When the (010) surface of RbOH (space group Cmc21) is calculated with DFT-r2SCAN, the ionization potential is 3.90 eV. We ran r2SCAN+rVV10 on the (100) face of RbCdBrCl₂ (space group P4/mbm, tetragonal) and found that its ionization potential is 7.24 eV. When the (101) surface of Zn2SiSe4 (space group I-42m) is calculated with DFT-r2SCAN, the ionization potential is 6.04 eV. When the (10-11) face of Sr₇Mg₂Sb₂Te₆ (space group P-3m1, trigonal) is calculated with r2SCAN+rVV10, the ionization potential is 4.91 eV. When the (11-1) face of Ag₂MgHfO₄ (space group C2/c, monoclinic) is calculated with DFT-r2SCAN, the ionization potential is 5.37 eV. We ran DFT-r2SCAN on the (0001) surface of 2H-WS2 (space group P63/mmc) and found that its ionization potential is 5.60 eV. In the lab, WS2 (R3m) shows an ionisation energy of 5.74 eV (film, 1 layer). We ran DFT-r2SCAN on the (102) surface of CuBO2 (space group I-42d) and found that its ionization potential is 4.30 eV. When the (001) face of MgTaF₇ (space group Imma, orthorhombic) is calculated with r2SCAN+rVV10, the ionization potential is 10.01 eV.